Simulation summary

Formula & Symmetry & Case & expt. & Functional & Remark & Result \\
\hline
ZnPtSrBa & R3m & - & - & DFT-PBEsol & - & minimum optical phonon frequency ω$_{min}$ at the Γ point (imaginary modes negative) 57.80 cm-1; e-ph resistivity at 300 K (I ∥ ab) 39.76 μΩ-cm; phonon contribution to the c-axis resistivity at 300 K 38.01 μΩ-cm; λ$_{ep}$ 0.195; electron mean free path at 300 K 9.793 nm \\
Au$_2$VNb & P4/mmm & +1.5% biaxial (110) strain at constant perpendicular cell length & - & HSE03 & - & electronic density of states near the Fermi level (within about 0.2 eV) 0.741 states/eV per atom; avg. Fermi velocity v$_F$ 4.060 10⁵ m/s; ΔE vs. the undeformed cell 8.143 meV per atom; avg. in-plane stress (+ = tension) 5.468 GPa \\
AgCs$_5$Cl$_4$ & I4/mmm & +1.6% uniaxial deformation along [001], cell otherwise fixed & - & DFT-HSE06 & - & calculated band gap E$_g$ 1.9 eV \\
Ga$_5$PtZr$_3$ & P-62m & - & - & DFT-PBEsol & without LO-TO splitting & highest Γ-point phonon frequency 240 cm-1 \\
ZrSc$_2$N$_2$ & R-3m & - & - & HSE06+D3(BJ) & - & E$_{form}$ -1.7 eV atom⁻¹ \\
VMoSi3Ge & Cm & +4.5% biaxial strain in the (100) plane & - & DFT-PBEsol & without LO-TO splitting & highest Γ-point phonon frequency 398 cm-1 \\
Y2NBi & P4/nmm & +2% biaxial strain in the (110) plane, other dimensions held & - & DFT-HSE06 & - & minimum optical phonon frequency ω$_{min}$ at the Γ point (imaginary modes negative) 47.37 cm-1 \\
BeHgMgS$_3$ & Imm2 & (001)-plane biaxial strain: -1.5% & - & DFT-r2SCAN & - & ΔE vs. the undeformed cell 2.277 meV per atom; avg. in-plane stress (+ = tension) -1.205 GPa \\
SnKH & Ama2 & (001)-plane biaxial strain: -2% & - & DFT (LDA) & - & minimum optical phonon frequency ω$_{min}$ at the Γ point (imaginary modes negative) 41.70 cm-1 \\
AlHg$_2$AgSe$_4$ & I-42m & - & - & CAM-B3LYP & - & calculated band gap E$_g$ 3.3 eV \\
MgSr$_2$BaO & P4/mmm & - & - & DFT-r2SCAN & - & E$_{form}$ -1.1 eV atom⁻¹ \\
wurtzite HgSe & P63mc & - & HgSe (F-43m): volume = 27.98 Å³/atom (diffraction) & DFT-PBEsol & - & cell volume per atom 29 Å³/atom \\
LaGe$_5$ & Immm & (100)-plane biaxial strain: +2.25% & - & AM05 & - & electronic density of states near the Fermi level (within about 0.2 eV) 0.448 states/eV per atom \\
chalcopyrite TlCuTe$_2$ & - & - & - & DFT (LDA) & - & cell volume per atom 30 Å³/atom \\
KNa2Sb & Fm-3m & +0.8% biaxial strain in the (001) plane & - & DFT (LDA) & - & cell volume per atom 27 Å³/atom \\
Al$_3$CuIr & I4mm & - & - & DFT-PBEsol & - & minimum optical phonon frequency ω$_{min}$ at the Γ point (imaginary modes negative) 85.32 cm-1 \\
Li3SbS3Te & R3m & - & - & SevenNet-0 (machine-learned potential) & - & minimum optical phonon frequency ω$_{min}$ at the Γ point (imaginary modes negative) 34.52 cm-1 \\
CuPd$_2$Hf & I4/mmm & - & - & DFT-PBEsol & - & cell volume per atom 15 Å³/atom \\
Zr$_2$Y$_2$O$_7$ & C2/m & - & - & DD-RSH-CAM & - & calculated band gap E$_g$ 7.6 eV \\
Zn$_3$HgS$_3$Te & R3m & uniaxial [1-100] strain of -1.6% & - & DFT-r2SCAN & - & c-axis lattice parameter 40.34 angstrom; volumetric mass density 5.637 g/cm³; average nearest-neighbor distance 2.405 angstrom; shortest Hg nearest-neighbour distance 2.498 angstrom; average lateral strain 0.430 % \\
InCdSc$_2$ & Fm-3m & - & - & DFT-r2SCAN & without LO-TO splitting & highest Γ-point phonon frequency 200 cm-1 \\
ZnCsSbBrCl$_5$ & P1 & - & - & DFT-HSE06 & - & calculated band gap E$_g$ 4.1 eV \\
In2S3 & C2/m & - & In2S3 (R-3c): volume = 21.83 Å³/atom (diffraction) & PET-OMat-S+D3(BJ) (machine-learned potential) & - & cell volume per atom 23 Å³/atom \\
VInO$_2$ & R-3m & applied [0001]–[1-100] shear of +3% & - & DFT-PBEsol & - & minimum optical phonon frequency ω$_{min}$ at the Γ point (imaginary modes negative) 51.09 cm-1 \\
Mo$_8$SiGe$_3$ & P422 & - & - & DFT-HSE06 & - & bulk modulus 243 GPa \\
Sn3S2Se4 & Cm & +1.5% biaxial strain in the (001) plane, other dimensions held & - & rVV10 & - & ΔE vs. the undeformed cell 3.096 meV per atom; avg. in-plane stress (+ = tension) 1.226 GPa \\
Hg$_6$SeTe$_5$ & P3m1 & - & - & DFT-PBEsol & without LO-TO splitting & highest Γ-point phonon frequency 159 cm-1 \\
Sn$_2$Al$_3$AgCa$_3$ & P-62m & - & - & DFT-PBEsol & - & bulk modulus 56 GPa \\
Cd$_4$HgSe$_5$ & I-4 & - & - & PET-OMAD-S (machine-learned potential) & without LO-TO splitting & highest Γ-point phonon frequency 189 cm-1 \\
InGaAl2N3Sb & Pm & - & - & DFT-HSE06 & - & cell volume per atom 17 Å³/atom \\
MoTiN$_2$ & P-6 & - & - & r2SCAN+SOC & - & E$_{form}$ -1.2 eV atom⁻¹ \\
Al$_2$Ga$_4$N$_4$SbP & Cm & - & - & N12 & - & E$_{form}$ -0.2 eV atom⁻¹ \\